DFT results

| Compound | Space group | Case | Functional | Remark | Result | experiment |
|---|---|---|---|---|---|---|
| CuTaO<sub>3</sub> | C2/m, #12 | - | hybrid DFT (HSE06) | - | calculated smallest valence-to-conduction band separation at the same k-point 2.92 eV | CuTaO3 (R-3c): band gap = 2.23 eV (powder, diffuse reflectance) |
| ottemannite ditin trisulfide | - | - | HSE06+D3 | - | mean atomic volume 22 Å³/atom | volume = 23.28 Å³/atom (diffraction) |
| Ce<sub>5</sub>Ti<sub>2</sub>O<sub>12</sub> | C2/m, #12 | - | Boltzmann equation in r2SCAN | - | relative coherence contribution to the lattice thermal conductivity at room temperature (BTE, r2SCAN) 11.46 %; mean relative phonon linewidth at room temperature (r2SCAN) 3.8 % | - |
| TiZn<sub>2</sub> Laves phase (10-10) surface | - | - | DFT (r2SCAN) | - | surface energy σ 1.8 J/m^2 | - |
| triclinic NaNdBr4 (sodium neodymium bromide) | P-1, No. 2 | - | DFT (r2SCAN) | 4f moments left out | net magnetization 0.0 μ_B/atom | - |
| rock-salt ScBi | Fm-3m | - | the Boltzmann equation for a metal (on r2SCAN's electron-phonon coupling, with PBEsol's spin-orbit correction) | - | r2SCAN electron mean free path at room temperature, including any spin-orbit correction 21.0 nm; phonon-limited electrical resistivity at room temperature (r2SCAN, including any spin-orbit correction) 24.64 micro-ohm cm; line resistivity at 8 nm linewidth and 300 K (square cross-section, r2SCAN with any spin-orbit coupling correction) 74.6 micro-ohm cm; r2SCAN Drude scattering time τ of electrons at room temperature, including any SOC correction 34.2 fs; resistivity anisotropy ρ<sub>max</sub>/ρ<sub>min</sub> (r2SCAN, with any spin-orbit correction) 1.00; phonon-limited resistivity at room temperature along the most conductive direction (r2SCAN, with any spin-orbit correction) 24.64 micro-ohm cm | - |
| La<sub>4</sub>As<sub>2</sub>O<sub>9</sub> | P1, #1 | - | r2SCANh | - | net magnetization 0.0 μ_B/atom | - |
| Ti<sub>4</sub>MoC<sub>5</sub> | R-3m, #166 | element: Mo | r2SCAN, harmonic | - | softest optical mode frequency at the Γ point (r2SCAN, negative for an unstable mode) 107 1/cm; largest vibrational wavenumber at the Brillouin-zone centre (r2SCAN, LO shift omitted) 723 1/cm; lowest wavenumber of the cell-doubling phonons calculated with r2SCAN (negative if imaginary) 68 1/cm; softest unstable phonon frequency calculated with the r2SCAN functional (negative, or 0 if there is none) 0 1/cm; maximum phonon frequency (r2SCAN) 738 1/cm; average phonon frequency (r2SCAN) 429 1/cm | - |
| ordered BaHf<sub>0.5</sub>Ti<sub>0.5</sub>O<sub>3</sub> | P4/mmm, #123 | - | Meep, on r2SCAN with the gap of HSE06 | - | WGP ER (λ = 193 nm) 15.4 dB; wire-grid polarizer transmittance at 193 nm 43 % | - |
| Fe<sub>9</sub>ZnGe<sub>2</sub> (1 1 2) surface | P4/mmm, #123 | - | DFT (r2SCAN) | - | surface energy σ 2.0 J/m^2 | - |
| HfMn<sub>6</sub>Sn<sub>6</sub> | P6/mmm, #191 | - | DFT (r2SCAN) | - | ΔE<sub>f</sub> -0.1 eV/atom | - |
| YRh<sub>2</sub>Si | P6<sub>3</sub>/mmc, #194 | - | DFT (r2SCAN) | - | root mean square Fermi velocity 4.61 10⁵ m/s; plasma energy along the a direction 1.74 eV; plasma frequency ω<sub>p</sub> along b 1.74 eV; plasma frequency for light polarized along c 4.80 eV | - |
| Dy6Ni2Pb | Immm | - | DFT (r2SCAN) | - | mass per unit volume 9.41 g/cm^3; density of states at the Fermi level 0.83 per eV per atom | - |
| MgZn2Se3 | Cmc21 | temperature: 900, bands: hse06, carriers: electrons, doping: 19 | r2SCAN's bands fitted to HSE06's (with spin-orbit coupling) | - | HSE06+SOC band gap of the bands used 2.69 eV | - |
| chalcopyrite BeSnAs<sub>2</sub> | I-42d, #122 | - | HSEsol | - | total (electronic + ionic) dielectric constant 12 | - |
| Ag<sub>2</sub>NiMnO<sub>4</sub> | P2/m, #10 | - | r2SCAN+U, with PBEsol+U's ε∞ | - | ω<sub>max</sub>(Γ) with LO–TO splitting 660 1/cm; highest principal index of refraction 3.29 | - |